As measured, unstrained MgSiO3 (R-3) has a highest zone-centre phonon of 802 cm⁻¹ (powder, 293 K, Raman spectroscopy). PET-OMat-S (machine-learned potential) gives magnesium metasilicate post-perovskite (Cmcm) (shear strain of +3.38% between the [010] and [100] directions) (remark: without LO-TO splitting) a highest optical phonon frequency at Γ of 787 cm-1.
r2SCAN predicts that MgCdZn2S4 (Amm2) (remark: without LO-TO splitting) has a highest optical phonon frequency at Γ of 348 cm-1.
PBEsol predicts that the Mo-Cu-Au compound MoCu$_2$Au$_2$ (P$\bar{3}$m1) (cell parameters taken from MoPd$_2$Au$_2$) (remark: without LO-TO splitting) has a highest optical phonon frequency at Γ of 216 cm-1.
PBEsol predicts that PbGe (Pmm2) (remark: without LO-TO splitting) has a highest optical phonon frequency at Γ of 217 cm-1.
r2SCAN gives Sc$_2$AsTe (P6$_3$/mmc) ((0001) biaxial strain, ε = -2%) (remark: without LO-TO splitting) a highest optical phonon frequency at Γ of 270 cm-1.
HSE06 gives the Ti-Nb-Au compound TiNbAu (P4/nmm) (under an applied pressure of 4 GPa) (remark: without LO-TO splitting) a highest optical phonon frequency at Γ of 268 cm-1.
PBEsol predicts that the Mo-Pt-Cu compound Mo$_3$Pt$_2$Cu$_3$ (P$\bar{4}$m2) (remark: without LO-TO splitting) has a highest optical phonon frequency at Γ of 224 cm-1.
PET-OMat-S (machine-learned potential) gives Cs$_2$GeCl$_5$Br (I4mm) (uniaxial [110] strain of +1.6%) (remark: without LO-TO splitting) a highest optical phonon frequency at Γ of 281 cm-1.
r2SCAN predicts that ordered Sn$_{0.25}$Ge$_{0.5}$Si$_{0.25}$Se$_2$ (P$\bar{4}$) (remark: without LO-TO splitting) has a highest optical phonon frequency at Γ of 433 cm-1.
r2SCAN predicts that the Cr-Pt-Ni compound CrPt$_2$Ni$_2$ (C2/m) (cell parameters taken from WPt$_2$Ni$_2$) (remark: without LO-TO splitting) has a highest optical phonon frequency at Γ of 238 cm-1.
LDA predicts that Ba$_2$Zn$_2$OSe$_2$F$_2$ (I4/mmm) (remark: without LO-TO splitting) has a highest optical phonon frequency at Γ of 353 cm-1.
PET-OMat-S (machine-learned potential) gives Si$_3$Ge$_2$Sn (Imm2) (remark: without LO-TO splitting) a highest optical phonon frequency at Γ of 440 cm-1.
MACE-MPA-0 (machine-learned potential) gives A15 vanadium-gallium (cell parameters taken from V$_3$Al) (remark: without LO-TO splitting) a highest optical phonon frequency at Γ of 126 cm-1.
r2SCAN predicts that the Ni-Al-Bi compound Ni$_3$Al$_2$Bi (P$\bar{6}$m2) (remark: without LO-TO splitting) has a highest optical phonon frequency at Γ of 311 cm-1.
PBEsol gives Cs$_2$SrMnI$_2$Br$_4$ (I4/mmm) (remark: without LO-TO splitting) a highest optical phonon frequency at Γ of 166 cm-1.
PBEsol gives La$_2$InCuSi$_2$ (lanthanum indium copper silicide) (P$\bar{6}$m2) (remark: without LO-TO splitting) a highest optical phonon frequency at Γ of 376 cm-1.
r2SCAN predicts that ordered In$_{0.25}$Ga$_{0.75}$P$_{0.75}$As$_{0.25}$ (R3m) (remark: without LO-TO splitting) has a highest optical phonon frequency at Γ of 371 cm-1.
CHGNet 0.3.0+D3(BJ) (machine-learned potential) predicts that black orthorhombic caesium lead iodide (remark: without LO-TO splitting) has a highest optical phonon frequency at Γ of 91 cm-1.
HSE06 predicts that Mg$_2$Hg$_4$Se$_5$S (Cm) (remark: without LO-TO splitting) has a highest optical phonon frequency at Γ of 334 cm-1.
PBEsol gives Si$_2$CN$_4$ (Aea2) (under biaxial strain of +1% in the (001) plane, other dimensions fixed) (remark: without LO-TO splitting) a highest optical phonon frequency at Γ of 2269 cm-1.
HSE06 predicts that rock-salt scandium monosulfide (Fm$\bar{3}$m) (+3.6% [110] uniaxial strain, lateral dimensions fixed) (remark: without LO-TO splitting) has a highest optical phonon frequency at Γ of 330 cm-1.
r2SCAN gives Hf$_2$GaN (hafnium gallium nitride) (P6$_3$/mmc) (remark: without LO-TO splitting) a highest optical phonon frequency at Γ of 533 cm-1.
PET-OMat-S (machine-learned potential) gives Ru$_6$ZnSi (ruthenium zinc silicide) (P4/mmm) (cell parameters taken from Fe$_6$ZnSi) (remark: doubtful: it relaxed to a cell whose proportions differ from the given one's by over 8%; without LO-TO splitting) a highest optical phonon frequency at Γ of 414 cm-1.
PET-MAD-S 1.6 (machine-learned potential) gives TaC (Cmcm) (remark: without LO-TO splitting) a highest optical phonon frequency at Γ of 620 cm-1.
r2SCAN+D3(BJ) gives ScAt$_3$ (Cmcm) (remark: without LO-TO splitting) a highest optical phonon frequency at Γ of 223 cm-1.
HSE06 gives TiCrC$_2$ (titanium chromium carbide) (R3m) (remark: without LO-TO splitting) a highest optical phonon frequency at Γ of 748 cm-1.
PET-OMat-S (machine-learned potential) gives K$_2$GaO$_2$F (P$\bar{3}$m1) (remark: without LO-TO splitting) a highest optical phonon frequency at Γ of 496 cm-1.
PBEsol predicts that KTaSe$_2$ (potassium tantalum selenide) (P$\bar{6}$m2) (remark: without LO-TO splitting) has a highest optical phonon frequency at Γ of 268 cm-1.
MACE-MPA-0 (machine-learned potential) predicts that Au$_5$GaSb (gold gallium antimonide) (P4/mmm) (remark: without LO-TO splitting) has a highest optical phonon frequency at Γ of 169 cm-1.
BEEF-vdW gives Ag2HgSiSSe3 (Cm) (remark: without LO-TO splitting) a highest optical phonon frequency at Γ of 493 cm-1.
SevenNet-0 (machine-learned potential) gives CoPt$_3$O$_6$ (cobalt platinum oxide) (Cmmm) (under an applied pressure of 8 GPa) (remark: not the ground state; without LO-TO splitting) a highest optical phonon frequency at Γ of 719 cm-1.
PET-MAD-S 1.6 (machine-learned potential) gives HfVCN (Pmn21) (remark: without LO-TO splitting) a highest optical phonon frequency at Γ of 763 cm-1.